First-principles data

According to vdW-DF-cx, perovskite KNiF₃ (biaxial ε∥ = -3%, (001) plane) has a net magnetic moment μ of 0.00 Bohr magnetons per atom.
According to GW (G₀W₀@LDA), GaAl2AsSb2 [Cm] has a computed min. direct gap of 1.379 eV.
At the PBE0 level, the hafnium platinum silicide HfPtSi [No. 216] (at p = 16 GPa) shows a computed band-gap energy of 2.56 eV.
At the r²SCAN level, a sheet of CoBr2 shows a CBM depth below vacuum of 5.15 eV.
According to rigid-ion Morse (force field), the barium tin titanium oxide Ba₃SnTi₂O₉ [No. 65] has a G_Hill of 89.31 GPa, an isotropic Young's modulus in the Voigt–Reuss–Hill (VRH) scheme of 225.8 GPa, an isotropic Poisson ratio (VRH) of 0.264, a longitudinal wave speed cL in a polycrystal of 6.572 km s⁻¹, a transverse acoustic velocity vT in polycrystalline form of 3.721 km s⁻¹ and a θD^el of 521.0 K.
According to SevenNet-0+D3(BJ) (machine-learned potential), the calcium aluminum zirconium oxide CaAl₂ZrO₆ [No. 155] has a volume of 9.9 Å³ per atom.
According to PBE, VPtSSe₃ [No. 156] has an electronic density of states near the Fermi level (within about 0.2 eV) of 0.463 states/eV per atom, a degree of spin polarisation around EF of 76.53 % and a maximum local spin moment of 1.348 Bohr magnetons.
At the GFN1-xTB (tight binding) level, the titanium vanadium molybdenum nitride TiV₂MoN₄ [No. 164] (P-3m1 atomic arrangement with 18% mixed pairs) shows a total energy minus that of the P3m1 configuration in which 9% of pairs are unlike of 75.52 meV atom⁻¹.
According to PET-OMat-S (machine-learned potential), RuAgCu [P3m1] has a volume of 14.5 Å³ per atom.
According to optB88-vdW, the lanthanum iridium silicide LaIrSi₃ [No. 107] has a volume of 18.6 Å³ per atom. In experiments on it, the volume is 17.99 Å³/atom (diffraction).
At the PBE0@PBE level, PbCO3 [Pnma] shows a computed min. direct gap of 5.187 eV. As measured, PbCO3 (Pnma) has a band gap of 4.4 eV.
According to PBEsol, PtNi3Ge4 [P4/mmm] (at 5 GPa) has a computed band-gap energy of 0.00 eV.
According to PET-OMat-S (machine-learned potential), the indium gallium aluminum nitride In₂GaAl₃N₆ [No. 8] has a softest optical mode frequency at q = 0 (negative if unstable) of 95.40 1/cm.
At the r²SCAN level, the lead mercury selenide PbHgSe₂ [No. 156] shows an orientationally averaged effective hole mass (harmonic average) of 0.580 m_0.
At the PBE+U level, the barium europium bromide Ba₂EuBr₆ [No. 136] shows a volume of 44.4 Å³ per atom.
According to EAM (force field), Ag2Cu2Al [R3m] (+1.2% uniaxial strain along [0001]) has a strain energy Es of 0.740 meV atom⁻¹ and a tension-positive uniaxial stress of 1.290 GPa.
At the PBE level, Sn₂Si₂Ge₃C [No. 8] (biaxial ε∥ = -1.5%, (100) plane) shows an a-axis lattice constant of 14.85 angstrom, a b-axis length of 3.822 angstrom, a c of 6.846 angstrom, a volumetric mass density of 5.035 g/cc, a nearest-neighbor distance averaged over all atoms of 2.280 angstrom and a shortest C nearest-neighbour distance of 2.056 angstrom.
At the PBE level, the aluminum indium oxide AlInO₃ [No. 161] shows a computed band-gap energy of 2.34 eV.
According to PBE, B₄N₃P [No. 8] has a volume of 7.3 Å³ per atom.
According to rev-vdW-DF2, InB2N3 [R-3c] (remark: without LO-TO splitting) has a highest optical phonon frequency at Γ of 1127 1/cm.
At the r²SCAN level, a sheet of TiReS2Se2 shows an electronic density of states near the Fermi level (within about 0.2 eV) of 0.279 states/eV per atom.
At the SevenNet-0 (machine-learned potential) level, the hafnium zirconium nitride HfZr₃N₄ [No. 65] shows an E_form of -1.73 eV per atom.
At the r2SCAN+rVV10 level, WHfS₃Te [No. 156] (at p = 0.5 GPa) shows a computed band-gap energy of 0.00 eV.
At the r²SCAN level, hexagonal FeGe [P6/mmm] shows a net magnetic moment μ of 1.00 Bohr magnetons per atom. As measured, FeGe (cubic B20, P213) has a saturation moment per atom of 0.5 μB.